V$_{2}$CAl in R$\bar{3}$m by DFT-PBEsol → elastic Debye temperature 572.7 K; vs lab value: V2CAl (P63/mmc): Debye temperature 696 K (polycrystal, from elastic constants, ultrasonic speeds of sound)